DFT results

HfSnO4 [P-4m2] by PBE0@PBE => calculated band gap 4.09 eV
Al1 Ga1 N4 Y2 [P2/m], with the lattice vectors of Y2ScAlN4 by LDA => calculated band gap 1.06 eV
Ba2 Hf1 O6 Pb1 [P4/mmm], uniaxially strained by +2.4% along [001] by PBE => energy relative to the unstrained cell 5.375 meV/atom, uniaxial stress, positive in tension 4.292 GPa
Fe1 In2 [Fmmm] by LDA (VWN) => net magnetic moment 0.00 μB per atom
Ir1 Pt1 W2 [Pmm2] by rSCAN => density of states within about 0.2 eV of the Fermi level 0.459 states/eV per atom, mean Fermi velocity 5.778 10⁵ m/s
Al1 N1 [F-43m] by LDA => mean electronic relative permittivity 4.545, long-wavelength refractive index (mean over directions) 2.132, birefringence (extraordinary less ordinary index) 0.000 [lab value: electronic permittivity 4.2 (zinc blende); Al1 N1 (P63mc): refractive index 2.1 (infrared)]
Al4 Pt1 [C2/m], 10 GPa by EAM (force field) => volume 14.6 Å³ per atom
Cl1 Cr1 O1, 2D sheet, biaxial in-plane strain ε = +2.4% by PBEsol => net magnetic moment 1.00 μB per atom
zinc-blende CdS [F-43m], -0.75% biaxial strain in the (111) plane by PBE => energy relative to the unstrained cell 0.857 meV/atom, mean in-plane stress, positive in tension -0.711 GPa
SnSi2CGe2 [Cm], +2.4% biaxial strain in the (001) plane, other dimensions held by PBE => calculated band gap 0.00 eV
YSiGeNbSe8 [I-4m2] by PBE => formation energy -0.57 eV per atom
C1 Ge1 Pb2 [P3m1] by SCAN => density of states within about 0.4 eV of the Fermi level 0.293 states/eV per atom
Ge9 Si5 [R3m], under biaxial strain of -1.6% in the (0001) plane by GFN1-xTB (tight binding) => energy relative to the unstrained cell 5.915 meV/atom, mean in-plane stress, positive in tension -2.558 GPa
CsCNS [Pnma] by PBEsol => volume 25.5 Å³ per atom [lab value: volume 26.31 Å³/atom (diffraction)]
WSTe [P-6m2] by optB88-vdW => volume 22.4 Å³ per atom
wurtzite ZnO, uniaxially strained by -1% along [1-100] by SevenNet-l3i5 (machine-learned potential) (remark: without LO-TO splitting) => highest zone-center phonon frequency 514 cm⁻¹ [lab value: unstrained ZnO (P63mc): highest zone-centre phonon 551.7 cm⁻¹ (single crystal, 10 K, inelastic neutron scattering)]
Ga6 S1 Se3 Te2 [Cm] by PET-OMAD-S+D3(BJ) (machine-learned potential) => volume 24.4 Å³ per atom
Pb1 Se1 Sn1 Te1 [P4/mmm], uniaxially strained by -1% along [110] by PET-MAD-S 1.6 (machine-learned potential) => energy relative to the unstrained cell 1.123 meV/atom, uniaxial stress, positive in tension -1.144 GPa
Cs1 Nb1 O6 W1 [Imma], under biaxial strain of +1.5% in the (100) plane by LDA => mean electron effective mass 0.81 electron masses
FeGe2 [P4/mmm] by r2SCAN (remark: doubtful: it includes the strain energy of another functional's geometry) => formation energy 0.15 eV per atom
hcp Zn [P63/mmc] by PBEsol => lattice constant a 2.602 Å, density 7.629 g/cm³, mean distance to the nearest neighbour 2.602 Å [lab value: a = 2.66, c = 4.94 Å (hexagonal), density 7130 kg/m³ (293 K)]
P1 Sc1 [P63/mmc] by MACE-MPA-0 (machine-learned potential) => volume 22.9 Å³ per atom [lab value: P1 Sc1 (Fm-3m): volume 18.74 Å³/atom (diffraction)]
Co3 Cu2 Ni3 [Pmm2], under biaxial strain of +1% in the (100) plane by PET-OMat-S (machine-learned potential) => energy relative to the unstrained cell 2.345 meV/atom, mean in-plane stress, positive in tension 3.345 GPa
C8 Si5 Ti3 [P-4] by PET-OMAD-S (machine-learned potential) => shear modulus (Hill average) 79.66 GPa, Young's modulus (Hill average) 209.7 GPa, elastic constant C11 276.3 GPa, elastic constant C12 144.3 GPa, elastic constant C13 151.4 GPa, elastic constant C33 266.8 GPa
Fe1 Ge1 Hf1 [P-62m], -3% biaxial strain parallel to (10-10), zero out-of-plane strain by PBEsol => calculated band gap 0.00 eV
Fe2 Ge2 Mn1 Ni1 [P3m1] by r2SCAN+rVV10 (remark: doubtful: it includes the strain energy of another functional's geometry) => formation energy -0.10 eV per atom
Co3 Fe2 Pt3 [P4mm], uniaxially strained by +0.5% along [100] by EAM (force field) => energy relative to the unstrained cell 0.100 meV/atom, uniaxial stress, positive in tension 0.522 GPa
NaCl-type MoN by BLYP => formation energy -0.17 eV per atom [lab value: MoN (phase not stated): formation enthalpy -17 kcal/mol, or -0.369 eV/atom]
ZrPtS2Se2 [Pm], on the lattice of TiPtS2Se2 by r2SCAN+D3(BJ) => calculated band gap 0.52 eV
VSi5C6 [P-4m2], at 7.5 GPa by GFN1-xTB (tight binding) => density of states within about 0.4 eV of the Fermi level 0.372 states/eV per atom
C3 Nb1 Ta1 W1 [P3m1], under biaxial strain of -1% in the (0001) plane by PBE => calculated band gap 0.00 eV
Mo1 Nb1 Re1 S8 W1 [Pmm2] by PBE+D3(BJ) => volume 17.2 Å³ per atom